First-principles data

1T-platinum diselenide (P-3m1), neutral F interstitial, 27-atom cell, Se-rich by PBE+D3(BJ) -> defect formation energy 0.0 eV
orthorhombic FeCo2 (Cmcm), (0 0 1) facet, 4.1 Å film by PBEsol -> density of states within about 0.2 eV of the Fermi energy 1.145 states/eV per atom, degree of spin polarisation around EF -67.79 %, largest atomic spin magnetic moment 2.686 Bohr magnetons
monoclinic ordered Sn0.5Si2.5C (Cm) by PET-OMAD-S (machine-learned potential) -> θD from the mean sound velocity 535.5 K
monoclinic GeSi2N4 (P21/m), (0 1 0) facet, 7.4 Å film by revTPSS -> theoretical smallest direct gap 1.236 eV
monoclinic ordered In0.5Ga0.5N (Cm), (0 1 0) facet, 5.0 Å film by PBEsol -> surface energy per unit area 1.6 J/m2
monoclinic Sc2In2AlN5 (C2/m), (1 0 0) facet, 18.3 Å film by PBE (remark: doubtful: it includes the strain energy of another functional's geometry) -> surface energy per unit area 2.4 J/m2
SnGeBi3SbSe8, sheet by r2SCAN -> theoretical VBM–CBM gap 0.2 eV
alpha-cesium chloride (Pm-3m), O on the Cl site, 1 in 16 by SevenNet-l3i5 (machine-learned potential) -> energy of substitution 3.2 eV
cubic ordered Sn0.625Si0.375 (P-43m) by PBEsol -> bulk modulus B 55 GPa
HfZrO3Te, sheet by PBEsol (remark: doubtful) -> VBM depth below vacuum 5.2 eV
trigonal LiAuSn2 (P-3m1), (10-10) facet, 15.0 Å film by rev-vdW-DF2 -> density of states within about 0.2 eV of the Fermi energy 0.436 states/eV per atom
triclinic Ga6As3PSb2 (P1) by PBEsol+D3 -> formation energy per atom -0.2 eV/atom
TaAs (I41md), (100) surface, 5.2 Å film by PBE -> average distance from each atom to its closest neighbor 2.582 Å, slab thickness between the outermost nuclei 3.820 Å, shortest interatomic distance 2.460 Å
hexagonal close-packed lutetium, (0001) facet, 16.4 Å film by r2SCAN -> density of states within about 0.2 eV of the Fermi energy 2.095 states/eV per atom
hexagonal WSeTe (P63mc), sheet, 1 layer by r2SCAN (remark: doubtful) -> VBM depth below vacuum 5.5 eV
monoclinic chromium(III) chloride, sheet, 2 layers by vdW-DF (remark: doubtful) -> hole conductivity effective mass (directional harmonic mean) 2.525 m_0
tetragonal nickel cobalt sulfide (I41/amd), neutral S-on-Co antisite, 28-atom cell, from the pure elements by LDA (remark: doubtful: it includes the strain energy of another functional's geometry) -> defect formation energy 2.2 eV
cadmium gallate spinel, neutral H interstitial, 28-atom cell by r2SCAN -> theoretical max. energy gap near EF 2.147 eV, theoretical occupied-unoccupied gap 0.000 eV [experimental value: undoped CdGa2O4 (Fd-3m): band gap 3.5 eV (powder, diffuse reflectance)]
Na2Bi2Se3S (Imm2) by LDA -> density 6.245 g/cc, average distance from each atom to its closest neighbor 2.841 Å, a-axis length 5.727 Å, unit-cell parameter b 5.779 Å, length of lattice vector c 11.78 Å, average nearest-neighbor distance around S (CN = 6) 2.873 Å
HfTiSi2 (Pmc21) by PBE -> V/N 16 Å3/atom
rhombohedral RbLuOS (R3m), neutral vacant Lu site, 28-atom cell, from the pure elements by PET-OMat-S+D3(BJ) (machine-learned potential) -> defect formation energy 8.4 eV
trigonal indium sulfide (P-3m1) by HSE06@PBE -> theoretical VBM–CBM gap 1.3 eV [experimental value: In2S3 (γ, P-3m1): optical gap 1.44 eV (300 K, Sb-doped, absorption)]
rhombohedral ordered Sn0.5Ge0.5 (R-3m), (0001) facet, 21.5 Å film, hydrogen-capped by PBE -> centre-to-centre vertical distance between the film's highest and lowest atoms other than hydrogen 18.51 Å, d_min (non-H atoms only) 2.487 Å
orthorhombic tin monoxide (Pmn21), sheet, 1 layer by HSE06@PBE -> theoretical smallest direct gap 3.612 eV [experimental value: bulk SnO (P4/nmm): smallest direct gap 2.27 eV]
tetragonal AlWMo (I4mm), (1 0 0) facet, 4.8 Å film by PET-OMat-S (machine-learned potential) -> surface energy per unit area 2.8 J/m2
tetragonal CoPtNi (I4mm) by r2SCAN -> density of states within about 0.2 eV of the Fermi energy 0.806 states/eV per atom, average Fermi velocity 4.125 10⁵ m/s, degree of spin polarisation around EF -61.64 %, largest atomic spin magnetic moment 2.034 Bohr magnetons
pyrite-type PtSb2 (Pa-3), (001) surface, 6.5 Å film by PBE -> average distance from each atom to its closest neighbor 2.628 Å, slab thickness between the outermost nuclei 4.610 Å, shortest interatomic distance 2.626 Å
MgZnO2 (R-3m), Au substituting for Zn, under -1.5% of biaxial strain in the (0001) plane ({111} on the underlying cubic axes), 6.25% Au by PBEsol -> total magnetization of the cell 1 Bohr magnetons, largest atomic spin magnetic moment 0.465 Bohr magnetons
tetragonal CsOs2O6 (I41/amd), neutral Os interstitial, 36-atom cell, from the pure elements by MACE-MPA-0 (machine-learned potential) (remark: doubtful) -> defect formation energy 3.8 eV
rhombohedral RuCuAl4 (R-3m), neutral vacant Al site (10-fold site), 24-atom cell by r2SCAN -> density of states within about 0.4 eV of the Fermi energy 0.421 states/eV per atom
rhombohedral GeBi2Te4 (R3m), sheet, 1 layer by PW91 (remark: doubtful) -> VBM depth below vacuum 5.3 eV
indium monoselenide, Ga on the In site in a sheet, 1 in 16 by PBE0@PBE -> VBM depth below vacuum 6.1 eV